First-principles data

Measurements on FeIn2S4 (Fd-3m) find a thermal conductivity of 3.6 W/(m K) (polycrystal, 98% dense, 300 K, PPMS thermal transport option and laser flash). At the Boltzmann equation in r2SCAN+rVV10 level, the iron indium sulfide FeIn2S4 (space group P-3m1, no. 164) (remark: without scattering by spins) shows a r2SCAN+rVV10 anisotropy ratio (max/min) of the lattice thermal conductivity at 300 K of 6.35, a κ_lat along the lowest-conductivity axis (T = 300 K, BTE, r²SCAN) of 0.85 W/(m K) and a lattice thermal conductivity (κxx + κyy + κzz)/3 at 300 K (r2SCAN, BTE) of 3.86 W/(m K).

At the Boltzmann equation in r2SCAN+rVV10 level, AgCu2AsTe4 (space group I-42m, no. 121) (remark: without scattering by electrons) shows a r2SCAN+rVV10 anisotropy ratio (max/min) of the lattice thermal conductivity at 300 K of 1.42, a vdW-corrected r2SCAN phonon thermal conductivity κph in the direction of poorest heat conduction at 300 K of 1.95 W/(m K) and a lattice thermal conductivity (κxx + κyy + κzz)/3 at 300 K (r2SCAN, BTE) of 2.50 W/(m K).

At the Boltzmann equation in r2SCAN+rVV10 level, CrSeBr (space group Pmmn) (remark: without scattering by spins) shows a r2SCAN+rVV10 anisotropy ratio (max/min) of the lattice thermal conductivity at 300 K of 18.0, a κ_lat along the lowest-conductivity axis (T = 300 K, BTE, r²SCAN) of 0.97 W/(m K) and a lattice thermal conductivity (κxx + κyy + κzz)/3 at 300 K (r2SCAN, BTE) of 9.04 W/(m K).

At the Boltzmann equation in r2SCAN+rVV10 level, Hg2Sn2Sb3P (space group C2, no. 5) (remark: without scattering by electrons; metallic, and in good metals electrons carry most of the heat; the lattice part leaves out scattering by electrons, so may be too high) shows a r2SCAN+rVV10 anisotropy ratio (max/min) of the lattice thermal conductivity at 300 K of 1.17, a vdW-corrected r2SCAN phonon thermal conductivity κph in the direction of poorest heat conduction at 300 K of 0.65 W/(m K) and a lattice thermal conductivity (κxx + κyy + κzz)/3 at 300 K (r2SCAN, BTE) of 0.72 W/(m K).

At the Boltzmann equation in r2SCAN+rVV10 level, InAsS4 (space group P2/m, no. 10) (remark: without scattering by electrons) shows a r2SCAN+rVV10 anisotropy ratio (max/min) of the lattice thermal conductivity at 300 K of 4.23, a κ_lat along the lowest-conductivity axis (T = 300 K, BTE, r²SCAN) of 1.66 W/(m K) and a lattice thermal conductivity (κxx + κyy + κzz)/3 at 300 K (r2SCAN, BTE) of 5.08 W/(m K).

According to Boltzmann equation in r2SCAN, InSbSe4 (space group P2/m, no. 10) (remark: without scattering by electrons) has a r2SCAN+rVV10 anisotropy ratio (max/min) of the lattice thermal conductivity at 300 K of 10.86, a κ_lat along the lowest-conductivity axis (T = 300 K, BTE, r²SCAN) of 0.62 W/(m K) and a lattice thermal conductivity (κxx + κyy + κzz)/3 at 300 K (r2SCAN, BTE) of 4.30 W/(m K).

According to Boltzmann equation in r2SCAN+rVV10, ZnSb2 (space group I4122) (remark: without scattering by electrons) has a r2SCAN+rVV10 anisotropy ratio (max/min) of the lattice thermal conductivity at 300 K of 1.38, a vdW-corrected r2SCAN phonon thermal conductivity κph in the direction of poorest heat conduction at 300 K of 1.96 W/(m K) and a lattice thermal conductivity (κxx + κyy + κzz)/3 at 300 K (r2SCAN, BTE) of 2.21 W/(m K).

According to Boltzmann equation in r2SCAN+rVV10, GeSiTe3 (space group P-31m, no. 162) (remark: without scattering by electrons; metallic, and in good metals electrons carry most of the heat; the lattice part leaves out scattering by electrons, so may be too high) has a r2SCAN+rVV10 anisotropy ratio (max/min) of the lattice thermal conductivity at 300 K of 2.87 and a vdW-corrected r2SCAN phonon thermal conductivity κph in the direction of poorest heat conduction at 300 K of 1.03 W/(m K).